Computed values

cubic Hf3N4 [I-43d] was studied in GW (G0W0@r2SCAN), where its calculated smallest valence-to-conduction band gap at the same k-point equals 1.625 eV. In the lab, it shows a band gap of 2.05 eV (soft X-ray absorption and emission spectroscopy).
Ca2AuN [R-3m] was studied in HSE06 hybrid DFT, where its calculated smallest valence-to-conduction band gap at the same k-point equals 1.396 eV.
ordered Hf0.5Zr0.5O2 [I-4m2] (+0.75% biaxial strain parallel to (001)) was studied in DFT-LDA, where its calculated smallest valence-to-conduction band gap at the same k-point equals 4.124 eV.
GaAlAsSb [Pmm2] was studied in r2SCAN meta-GGA, where its calculated smallest valence-to-conduction band gap at the same k-point equals 0.663 eV.
Mg4Sn3GeP8 [P1] was studied in HSE06 hybrid DFT, where its calculated smallest valence-to-conduction band gap at the same k-point equals 2.280 eV.
Within DFT-LDA, LiTaOsGe [F-43m] (keeping the LiTaOsSi lattice) is found to have a calculated smallest valence-to-conduction band gap at the same k-point of 1.723 eV.
AgCuZnTiSe4 [I-4] was studied in evGW@r2SCAN, where its calculated smallest valence-to-conduction band gap at the same k-point equals 2.281 eV.
Sc2S3 [C2/c] was studied in HSE06 hybrid DFT, where its calculated smallest valence-to-conduction band gap at the same k-point equals 2.075 eV. In experiments on Sc2S3 (Fddd), the band gap is 2.8 eV.
LaLuV2O8 [I-4m2] (-0.5% biaxial strain parallel to (001)) was studied in rMS-RPBEl, where its calculated smallest valence-to-conduction band gap at the same k-point equals 3.213 eV.
Within N12-SX, BeCdO2 [I-42d] (at 12 GPa) is found to have a calculated smallest valence-to-conduction band gap at the same k-point of 3.354 eV.
BeZn3Se2Te2 [Pmm2] was studied in HISS+SOC, where its calculated smallest valence-to-conduction band gap at the same k-point equals 2.513 eV.
Within vdW-DF, Ga3BP4 [P-4m2] is found to have a calculated smallest valence-to-conduction band gap at the same k-point of 0.859 eV.
Within HSE06 hybrid DFT, RbLiZnO2 [I-4m2] is found to have a calculated smallest valence-to-conduction band gap at the same k-point of 4.010 eV.
BaZnOS [P6_3mc] was studied in DSH, where its calculated smallest valence-to-conduction band gap at the same k-point equals 4.372 eV.
LiH [R3m] (under biaxial strain of -4.5% in the (0001) plane, other dimensions fixed) was studied in r2SCAN+D4, where its calculated smallest valence-to-conduction band gap at the same k-point equals 3.925 eV.
SeS2 [C2] (+0.5% uniaxial strain along [010]) was studied in HSE06+D3(BJ), where its calculated smallest valence-to-conduction band gap at the same k-point equals 2.805 eV.
Within rev-vdW-DF2, double perovskite Ba2ScNbO6 [Fm-3m] is found to have a calculated smallest valence-to-conduction band gap at the same k-point of 2.808 eV.
Sb2Se5 [Fdd2] was studied in HSE06 hybrid DFT, where its calculated smallest valence-to-conduction band gap at the same k-point equals 2.090 eV.
AgI [Cmme] was studied in r2SCAN+D3(BJ) (remark: doubtful: it relaxed to a cell whose proportions differ from the given one's by over 8%), where its calculated smallest valence-to-conduction band gap at the same k-point equals 2.681 eV. When AgI (wurtzite, P63mc) is measured, the band gap is 2.8 eV (300 K).
LiSr2O6I [R-3] was studied in HSE06 hybrid DFT, where its calculated smallest valence-to-conduction band gap at the same k-point equals 4.548 eV.
Within HSE06 hybrid DFT, stannite Cu2CdSnSe4 (uniaxial strain ε = +3% along [001]) is found to have a calculated smallest valence-to-conduction band gap at the same k-point of 0.705 eV, an E_strained − E_unstrained of 2.887 meV/atom and a uniaxial normal stress (compression negative) of 1.255 GPa. In experiments on unstrained Cu2CdSnSe4 (I-42m), the band gap is 0.96 eV.
Within HSE06+D3(BJ), TiSeTe [P6_3mc] (keeping the ZrSeTe lattice) (remark: doubtful: the gap is so narrow that the bands may be crossed or inverted) is found to have a calculated smallest valence-to-conduction band gap at the same k-point of 0.306 eV.
Within r2SCAN meta-GGA, CaAgRhH6 [F-43m] (uniaxial strain ε = -0.75% along [001]) is found to have a calculated smallest valence-to-conduction band gap at the same k-point of 3.492 eV.
PdSe [P42/mmc] (at 6 GPa) was studied in HSE06 hybrid DFT (remark: doubtful), where its calculated smallest valence-to-conduction band gap at the same k-point equals 0.915 eV.